At the LDA+SOC level, white tin (Sn) (+1% axial strain in the [001] direction) shows a density of states within about 0.2 eV of the Fermi energy of 0.460 states/eV per atom, a mean magnitude of the group velocity on the Fermi surface of 12.54 10⁵ m/s, a strain-induced change in total energy of 0.555 meV/atom and a uniaxial stress (+ tensile, − compressive) of 0.811 GPa.
When unstrained Cu2ZnSnSe4 (I-42m) is measured, the volume is 22.93 Å³/atom (diffraction). At the PET-OMAD-S (machine-learned potential) level, stannite-type Cu$_{2}$ZnSnSe$_{4}$ (+1% (110) biaxial strain) shows an atomic volume of 22.9 A^3/atom.
According to rVV10, Sn$_{2}$PbGeSe$_{2}$Te$_{2}$ (space group Pm) (+1.6% biaxial strain in (001), no Poisson relaxation) has a theoretical minimum direct band gap of 0.475 eV.
At the r²SCAN level, MgHfAu$_{2}$ (space group Fm$\bar{3}$m) (remark: without LO-TO splitting) shows a maximum zone-center phonon frequency (no LO-TO splitting) of 239 cm^-1.
Experimentally, unstrained TeO2 (phase not stated) has a refractive index of 2.26 (at 633 nm, circularly polarised light). According to HSE06+BSE, TeO$_{2}$ (space group C2) (-3% (100) biaxial strain) has a binding energy of the lowest zero-momentum exciton of 0.479 eV, a first bright exciton energy E$_{X}$ of 3.980 eV and an index of refraction at 589 nm (excitons included) of 2.405.
At the PBEsol+DMFT level, Ba$_{2}$CuS$_{3}$ (space group Immm) shows a highest long-lived on-site d-electron moment in the paramagnetic (PM) phase of 0.015 μB, a max. d-shell μ$_{inst}$ of 0.366 μB and a quasiparticle mass enhancement of 1.002.
At the HSE06 level, Mg$_{2}$AgZn$_{2}$Hg (space group C2/m) (+2.25% (001) biaxial strain) shows a density of states within about 0.2 eV of the Fermi energy of 0.240 states/eV per atom and a ⟨σ$_{∥}$⟩ (tension positive) of 2.975 GPa.
At the PBEsol level, Be$_{4}$IrGa (space group F$\bar{4}$3m) shows a bulk modulus B of 190 GPa.